Computed values

When Si4TiZr in F222, orthorhombic is calculated with PET-OMat-S (machine-learned potential), the volume is 15.5 Å³/atom.

When Cd6S2Se3Te in Cm, monoclinic is calculated with Stillinger-Weber (force field), the volume is 27.7 Å³/atom.

When CrMn3Te4 in P-3m1, trigonal is calculated with DFT (PBEsol) (remark: not the ground state), the volume is 20.8 Å³/atom.

We ran MACE-MPA-0 (machine-learned potential) on LaTaO4 in P2/c and found that its volume is 14.1 Å³/atom. In the lab, LaTaO4 (Cmc21) shows a volume of 13.70 Å³/atom (diffraction).

When MoO6W in Pmn2_1, orthorhombic is calculated with r2SCAN+rVV10, the volume is 12.3 Å³/atom.

We ran DFT (PBEsol) on InGa2Al3P6 in Cm and found that its volume is 21.1 Å³/atom.

We ran SevenNet-l3i5 (machine-learned potential) on LiSnSr in P6_3/mmc, hexagonal and found that its volume is 28.8 Å³/atom.

When Au4F3N3 in C2, monoclinic is calculated with PET-MAD-S 1.6 (machine-learned potential), the volume is 14.7 Å³/atom.